DFT results

Calculations on silver gallium telluride (No. 122) with an optimally tuned hybrid (PBE-based) yield a tuned short-range Fock exchange fraction α of 30.4 % and a quadratic spread of the Wannier function used to tune the functional of 3.18 Å². Calculations on the CaCo₂Ge₂(105) surface (No. 139) with DFT-r2SCAN yield a surface energy of 1.22 J m-2. Calculations on wolframite-type manganese molybdate with PBEsol, on the structure from r2SCAN+U+rVV10 yield an electronic part of the relative permittivity from the PBEsol functional of 10.18. With AMSET without the carriers' screening of phonons (r2SCAN's bands fitted to HSE06's, with spin-orbit coupling), we obtain for ordered MgTe₀.₈S₀.₂ (No. 119) a polar optical phonon (POP) fraction of intrinsic electron scattering at 900 K of 97 %, an AMSET n-type PF_best/PF_worst at 900 K and the optimal doping for the best axis of 220.0, an AMSET-calculated best-axis power factor (PF) at 900 K, maximized over electron concentration of 4.1 μW/(cm K²), a σ (AMSET, ne = 10¹⁹ cm⁻³, T = 900 K) of 30 S/cm and an AMSET carrier mobility at an n-type doping level of 10¹⁹ cm⁻³ and T = 900 K of 19 cm²/(V s). Calculations on CdBe₂Se₃ (No. 36) (temperature: 300) with r2SCAN+rVV10 yield a lattice thermal conductivity along the most conductive direction at 300 K (BTE, r2SCAN) of 12.32 W m⁻¹ K⁻¹, an average LTC at 300 K excluding isotope scattering, from r2SCAN Boltzmann transport calculations of 11.49 W m⁻¹ K⁻¹, a proportion of heat-carrying phonon scattering due to four-phonon interactions in an r2SCAN BTE calculation at 300 K of 9.5 %, a Λ50 at 300 K (phonon BTE, r2SCAN) of 393.2 nm, a lattice contribution to the thermal conductivity along a at 300 K (Boltzmann transport, r2SCAN functional) of 9.88 W m⁻¹ K⁻¹ and a b-axis lattice thermal conductivity at 300 K from the Boltzmann transport equation with r2SCAN of 10.96 W m⁻¹ K⁻¹. Calculations on L12 TiCo3 (Pm-3m) with DFT-r2SCAN yield a heat of formation of -0.16 eV atom⁻¹. With DFT-r2SCAN, we obtain for CaPt (Pm-3m) a density of 9.41 g/cm^3, an atomisation energy per atom of 4.80 eV atom⁻¹ and a density of states at the Fermi level of 0.239 per eV per atom. Calculations on LiSrCd₄ (No. 191) with DFT-r2SCAN yield a bulk modulus B0 of 36 GPa. Calculations on Y5BS4 (C2/m) with DFT-r2SCAN yield an average volume per atom of 21.0 Å3/atom. Calculations on Ba₄LaO₅ (No. 79) with DFT-r2SCAN yield a λep⟨(ħω)²⟩ of 199 meV² and a r2SCAN logarithmically averaged phonon energy ħω_log, with the spin-orbit coupling correction if any of 19.4 meV. With DFT-r2SCAN, we obtain for Hf2Se (P-3m1) a bulk modulus B0 of 121 GPa. With r2SCAN, harmonic, we obtain for anosovite-type tantalum(V) nitride a lowest Γ-point optical phonon frequency (r2SCAN, negative if imaginary) of 87 cm^-1, a highest zone-centre mode frequency from r²SCAN, neglecting LO–TO splitting of 898 cm^-1, a lowest r2SCAN phonon frequency at zone-boundary points q = G/2 (negative if imaginary) of 54 cm^-1, a largest-magnitude imaginary frequency in the r2SCAN phonon spectrum (shown as negative, 0 if none) of 0 cm^-1, a highest frequency in the r²SCAN phonon dispersion of 954 cm^-1 and a mean phonon wavenumber at the r²SCAN level of 401 cm^-1. In the lab, Ta3N5 (orthorhombic Ta3N5, Cmcm) shows a highest zone-centre phonon of 910 cm⁻¹ (film, 300 K, Raman spectroscopy).